Zr2Nb3N5 (space group R-3m), 20 GPa by DFT (LDA) -> DOS within ~0.2 eV of EF 0.381 states/eV per atom
RhNiCu (space group I4mm), +2% biaxial strain in the (001) plane, other dimensions held by DFT (LDA) -> DOS within ~0.2 eV of EF 1.588 states/eV per atom, Fermi velocity averaged over the Fermi surface 2.280 10⁵ m/s, spin polarization ratio near the Fermi energy -24.60 %, largest atomic spin magnetic moment 0.521 Bohr magnetons
Au (space group Fm-3m) by DFT (PBEsol) -> DOS within ~0.2 eV of EF 0.285 states/eV per atom, Fermi velocity averaged over the Fermi surface 13.35 10⁵ m/s, GH 25.56 GPa, polycrystalline Young's modulus (Hill) 73.11 GPa, elastic modulus C44 38.07 GPa, transverse elastic wave velocity in the polycrystal 1.161 km/s; vs experimental value: shear modulus 28 GPa (hard), Young's modulus 74.5 GPa (fcc), C44 42 GPa (cubic, single crystal, 296.5 K), transverse speed of sound 1.19 km/s (polycrystal)
CeIr5 (space group P6/mmm) by r2SCAN+SOC -> DOS within ~0.2 eV of EF 1.226 states/eV per atom
Ta2S5 (space group I4/mmm) by DFT (PBEsol) -> DOS within ~0.2 eV of EF 0.423 states/eV per atom, ΔE (vs. Pmm2 phase) 172.8 meV/atom
FePd2Pt (space group Pmmm), +1.6% strain along the [010] axis, no transverse cell relaxation by DFT (PBEsol) -> DOS within ~0.2 eV of EF 0.974 states/eV per atom, Fermi velocity averaged over the Fermi surface 3.194 10⁵ m/s, spin polarization ratio near the Fermi energy -32.86 %, largest atomic spin magnetic moment 3.127 Bohr magnetons, strain energy 3.007 meV/atom, axial stress under uniaxial loading (tensile positive) 4.342 GPa
NbZr3N4 (space group Cmmm), applied [001]–[100] shear of +6.75% by DFT (PBE) -> DOS within ~0.2 eV of EF 0.399 states/eV per atom, strain energy 38.04 meV/atom, σ_shear 15.50 GPa
Ti3Co3Ge2Si (space group P-6), under biaxial strain of -1.5% in the (10-10) plane by DFT (PBE) -> DOS within ~0.2 eV of EF 0.771 states/eV per atom, spin polarization ratio near the Fermi energy 8.87 %, largest atomic spin magnetic moment 0.244 Bohr magnetons, strain energy 6.686 meV/atom, average in-plane normal stress (+ tensile, − compressive) -4.753 GPa
Cr2HfCN2 (space group I4/mmm), applied [110]–[001] shear of +2.25% by DFT (PBE) (remark: not the ground state) -> DOS within ~0.2 eV of EF 0.578 states/eV per atom, spin polarization ratio near the Fermi energy 63.29 %, largest atomic spin magnetic moment 2.547 Bohr magnetons, strain energy 2.126 meV/atom, σ_shear 2.954 GPa
Ge2Ga2Te5 (space group R3m) by DFT (LDA) -> DOS within ~0.2 eV of EF 0.284 states/eV per atom
ZrTiVN3 (space group P3m1) by DFT (LDA) -> DOS within ~0.2 eV of EF 0.512 states/eV per atom
ordered Hf0.25Ti0.75Si (space group Pm), under biaxial strain of -3% in the (001) plane by DFT (LDA) -> DOS within ~0.2 eV of EF 0.299 states/eV per atom, strain energy 25.94 meV/atom, average in-plane normal stress (+ tensile, − compressive) -9.466 GPa
AuSb2 (space group Fm-3m), using the AuGa2 cell parameters by revPBE+D3(BJ) -> DOS within ~0.2 eV of EF 0.444 states/eV per atom
NiAl (space group P-6m2) by DFT (PBEsol) -> DOS within ~0.2 eV of EF 0.378 states/eV per atom, Fermi velocity averaged over the Fermi surface 6.231 10⁵ m/s, direction-averaged Drude plasma frequency 6.208 eV, free-carrier plasma energy in the ab plane 4.880 eV, Drude plasma frequency for light polarized along c 8.246 eV, product of resistivity and electron mean free path, averaged over directions 9.967 10⁻¹⁶ Ω m²
Hf3S2Se3Te (space group P3m1) by rev-vdW-DF2 (remark: doubtful) -> DOS within ~0.2 eV of EF 0.137 states/eV per atom
WTiS3Se (space group P3m1), using the WSnS3Se cell parameters by DFT (PBEsol) -> DOS within ~0.2 eV of EF 0.356 states/eV per atom
VWSe4, sheet by DFT (PBEsol) -> DOS within ~0.2 eV of EF 0.551 states/eV per atom, spin polarization ratio near the Fermi energy -8.17 %, largest atomic spin magnetic moment 0.503 Bohr magnetons
alpha-Ca by PBE+SOC -> DOS within ~0.2 eV of EF 1.261 states/eV per atom, Fermi velocity averaged over the Fermi surface 3.739 10⁵ m/s
Nb2CGa MAX phase (space group P63/mmc) by DFT (PBEsol) -> DOS within ~0.2 eV of EF 0.420 states/eV per atom
TaPtSe2Te2 (space group P2/m) by PBE+D3(BJ) -> DOS within ~0.2 eV of EF 0.637 states/eV per atom
ordered Zr0.5Ti0.5SeTe (space group P2/m), under biaxial strain of -0.8% in the (001) plane by DFT (LDA) -> DOS within ~0.2 eV of EF 0.319 states/eV per atom, strain energy 0.893 meV/atom, average in-plane normal stress (+ tensile, − compressive) -0.719 GPa
GaAlNAs (space group P3m1), -2.4% equibiaxial strain in (0001), other strain components zero by RPBE -> DOS within ~0.2 eV of EF 0.142 states/eV per atom
TlCu4Se3 (space group P4/mmm), -3% uniaxial strain along [001] by DFT (LDA) -> DOS within ~0.2 eV of EF 0.348 states/eV per atom, strain energy 2.252 meV/atom, axial stress under uniaxial loading (tensile positive) -1.019 GPa
FeCo9 (space group Amm2), uniaxial strain ∥ [010]: -3% by DFT (LDA) -> DOS within ~0.2 eV of EF 1.065 states/eV per atom, spin polarization ratio near the Fermi energy -48.33 %, largest atomic spin magnetic moment 2.219 Bohr magnetons
ordered Hf0.5Ti0.5VSi2 (space group Pmm2), 10 GPa by DFT (PBE) -> DOS within ~0.2 eV of EF 0.618 states/eV per atom
Li2AuBi (space group F-43m) by DFT (r2SCAN) -> DOS within ~0.2 eV of EF 0.110 states/eV per atom
T′-La2PdO4 (space group I4/mmm) by DFT (r2SCAN) (remark: doubtful) -> DOS within ~0.2 eV of EF 0.264 states/eV per atom
Mn3Ni3Ge2 (space group Amm2) by PW91 -> DOS within ~0.2 eV of EF 0.934 states/eV per atom, spin polarization ratio near the Fermi energy -10.67 %, largest atomic spin magnetic moment 2.181 Bohr magnetons
ordered AuMnAs0.5Sb0.5 (space group P4mm) by DFT (PBE) -> DOS within ~0.2 eV of EF 0.507 states/eV per atom, spin polarization ratio near the Fermi energy 10.65 %, largest atomic spin magnetic moment 3.488 Bohr magnetons
HFeSe2 (space group Cmcm) by WC -> DOS within ~0.2 eV of EF 0.774 states/eV per atom, spin polarization ratio near the Fermi energy -52.92 %, largest atomic spin magnetic moment 0.896 Bohr magnetons
TaMoCuAl5 (space group P4/mmm) by DFT (PBEsol) -> DOS within ~0.2 eV of EF 0.423 states/eV per atom, GH 94.47 GPa, polycrystalline Young's modulus (Hill) 233.3 GPa, elastic modulus C11 229.0 GPa, elastic modulus C12 147.8 GPa, elastic modulus C13 73.46 GPa
In2SbI (space group P-6m2) by rev-vdW-DF2 -> DOS within ~0.2 eV of EF 0.388 states/eV per atom